Computed values

[r2SCAN+rVV10] Cs2CuS2H in P21/m, no. 11: mean atomic volume = 29.3 Å³/atom
[r²SCAN] C11H6O10 in P21/c, no. 14: mean atomic volume = 11.9 Å³/atom
[r2SCAN+rVV10] Tl2LiBO3 in R3, no. 146: mean atomic volume = 17.0 Å³/atom
[r2SCAN+U] ilmenite-type VCuO3 in R-3, no. 148: mean atomic volume = 9.9 Å³/atom
[r²SCAN] LiSiBO4 in C2221, no. 20: mean atomic volume = 9.4 Å³/atom [observed: LiSiBO4 (I-4): volume 9.29 Å³/atom (diffraction)]
[r2SCAN+D4] ThNF in R-3m, no. 166: mean atomic volume = 15.6 Å³/atom
[GGA-PBE] CsTaSe3 in P63/mmc: mean atomic volume = 32.3 Å³/atom
[r²SCAN] MoTcP in P-62m: mean atomic volume = 13.8 Å³/atom
[GGA-PBE] Tc4LaSi2 in Cmmm, no. 65: mean atomic volume = 17.3 Å³/atom
[r²SCAN] Mo6ScS8 in R-3, no. 148: mean atomic volume = 17.8 Å³/atom
[r²SCAN] Hf2Ge in I4/mcm, no. 140: mean atomic volume = 19.2 Å³/atom
[r²SCAN] YCuAs2 in P4/nmm: mean atomic volume = 18.7 Å³/atom [observed: volume 18.67 Å³/atom (293 K, diffraction)]
[r2SCAN+rVV10] PbLi2Cl6 in P-31m, no. 162: mean atomic volume = 23.0 Å³/atom
[HSE06+D3] monoclinic Cu2GeS3 in Cc: mean atomic volume = 17.8 Å³/atom
[r²SCAN] NbAs in I41md, no. 109: mean atomic volume = 17.6 Å³/atom [observed: volume 17.39 Å³/atom (diffraction)]
[r²SCAN] CuTlF3 in I4/mcm, no. 140: mean atomic volume = 14.4 Å³/atom